Calculated properties

Cd3SeTe3Zn in Pmm2, no. 25 was studied in GLLB-SC, where its calculated band gap equals 1.28 eV.
Zr3ScCd4 in I4mm (on the lattice of Zr3ScAu4) was studied in OFR2, where its calculated band gap equals 0.00 eV.
PtS2Se2Ti in Cm, no. 8 was studied in rev-vdW-DF2, where its calculated band gap equals 0.20 eV.
Within TASK, As2S3Sb2 in R-3m, no. 166 is found to have a calculated band gap of 0.00 eV.
AlCu2Mg8Zn in P422, no. 89 (-0.5% uniaxial strain along [001]) was studied in DFT (LDA), where its calculated band gap equals 0.00 eV.
Within HSE06+D3(BJ), GaInO3 in Cmc2_1, no. 36 is found to have a calculated band gap of 3.40 eV. In the lab, GaInO3 (β-Ga2O3 type, C2/m) shows a band gap of 3.3 eV (approximate).
AgAuSn4 in P4/mmm, no. 123 was studied in DFT-r2SCAN, where its calculated band gap equals 0.00 eV.
Within evGW0@r2SCAN, AlAs5Ga2In2 in Imm2, no. 44 is found to have a calculated band gap of 1.31 eV.
AuCl6InZr in P3m1, no. 156 was studied in DD-r2SCANH, where its calculated band gap equals 4.11 eV.
Sr2PbO4 in Cmce was studied in DFT-HSE06, where its calculated band gap equals 2.61 eV. As measured, Sr2PbO4 (Pbam) has an optical gap of 1.75 eV (roughly, at room temperature, by diffuse reflectance, on a powder).
Within DFT-HSE06, Bi2CaO6Sr in R3, no. 146 is found to have a calculated band gap of 3.30 eV.
ferroelectric orthorhombic O2Zr (+1.2% shear strain between [001] and [010]) was studied in DFT (LDA), where its calculated band gap equals 3.77 eV. Experimentally, unstrained O2Zr (phase not stated) has a band gap of 5.8 eV (indirect).